Task: estimate the r2SCAN result for HgTe (mercury(II) telluride) (space group F-43m, No. 216) (under 2 GPa).
Answer: mean atomic volume 34.0 A^3/atom
In the lab, HgTe (F-43m) at ambient pressure shows a volume of 33.50 Å³/atom (diffraction).

Q: What does HISS+SOC give for AuCuSn (space group Imm2, No. 44)?
A: The mean atomic volume is 18.9 A^3/atom.